DFT results

When Sr<sub>3</sub>Ta<sub>2</sub>NbO<sub>9</sub> (P-3m1, #164) is calculated with r²SCAN, the ΔE<sub>f</sub> is -3.12 eV atom⁻¹.

We ran GGA-PBEsol on a (010)-oriented surface of NbIrSi (Pnma, #62) (slab thickness = 7.6 Å) and found that its mean nearest-neighbour (NN) spacing is 2.454 Å, its slab thickness between the outermost nuclei is 5.976 Å and its shortest interatomic contact is 2.338 Å.

When a (100)-oriented surface of ordered Hf<sub>0.5</sub>Ti<sub>0.5</sub>O<sub>2</sub> (C2/m, #12) (slab thickness = 5.0 Å) is calculated with GGA-PBEsol, the electron affinity χ is 3.25 eV.

We ran RPBE+D3 on CdAlGaTe<sub>4</sub> (I-4, #82) and found that its ΔE<sub>f</sub> is -0.43 eV atom⁻¹.

When Zr<sub>2</sub>VC<sub>3</sub> (Immm, #71) is calculated with GGA-PBE (remark: doubtful: it includes the strain energy of another functional's geometry), the ΔE<sub>f</sub> is -0.64 eV atom⁻¹.

When Li on the Na site in Na<sub>2</sub>Ti<sub>2</sub>Sb<sub>2</sub>O (I4/mmm, #139) (1 in every 10 substituted) is calculated with GGA-PBEsol, the density of states N(E) averaged over approximately E<sub>F</sub> ± 0.4 eV is 0.487 states/eV per atom.

We ran GGA-PBE on a (001)-oriented surface of B20 manganese monosilicide (P2<sub>1</sub>3, #198) (slab thickness = 4.5 Å) and found that its density of states N(E) averaged over approximately E<sub>F</sub> ± 0.2 eV is 0.634 states/eV per atom, its spin polarization near E<sub>F</sub> is -20.90 % and its largest single-site spin moment (m<sub>max</sub>) is 2.781 μ_B.

When Ba2WTeO8 (I-4) is calculated with GGA-PBEsol, the transverse wave speed c<sub>T</sub> in a polycrystalline solid is 2.024 km/s and the Debye temperature from elastic constants is 265.0 K.

When a (10-10)-oriented surface of TaNb<sub>2</sub>C<sub>3</sub> (P-3m1, #164) (slab thickness = 10.9 Å) is calculated with GGA-PBE, the density of states N(E) averaged over approximately E<sub>F</sub> ± 0.2 eV is 0.377 states/eV per atom.

When Sb on the Sn site in zinc blende Sn<sub>0.5</sub>Ge<sub>0.5</sub> (1 in every 16 substituted) is calculated with GGA-PBEsol, the substitutional energy is 0.64 eV.

When a (110) film of AlRu (approx. thickness 8 Å, Ti instead of the outermost Al) is calculated with GGA-PBEsol, the density of states N(E) averaged over approximately E<sub>F</sub> ± 0.2 eV is 0.804 states/eV per atom.

We ran GGA-PBE on Cs2HgO2 (I4/mmm) and found that its a-axis lattice constant is 4.538 Å, its c lattice constant is 14.53 Å, its crystallographic density D<sub>x</sub> is 5.532 g/cm³, its mean nearest-neighbour (NN) spacing is 2.352 Å and its shortest interatomic contact is 1.986 Å. Experimentally, it has a = 4.35, c = 14.51 Å (diffraction).

When the (100) surface of BaHfTe3 (Pnma) (8.0 Å film) is calculated with GGA-PBE, the electron affinity χ is 4.44 eV.

When a (100)-oriented surface of LaNiBN (P4/nmm, #129) (slab thickness = 5.6 Å) is calculated with GGA-PBE, the density of states N(E) averaged over approximately E<sub>F</sub> ± 0.2 eV is 0.521 states/eV per atom.

We ran HSE06@PBE on lead metaantimonate (P-31m, #162) and found that its calculated E<sub>gap</sub> is 3.07 eV. In the lab, PbSb2O6 (P-31m) shows a band gap of 3.54 eV (powder, UV-vis diffuse reflectance).

When a neutral vacancy on the Ni sublattice in CoNi<sub>2</sub>Si<sub>6</sub> (P-3m1, #164) (36-atom host supercell, chemical potentials taken from the elemental phases) is calculated with DFT-LDA (remark: doubtful: it includes the strain energy of another functional's geometry), the formation energy E<sub>f</sub> is 2.97 eV.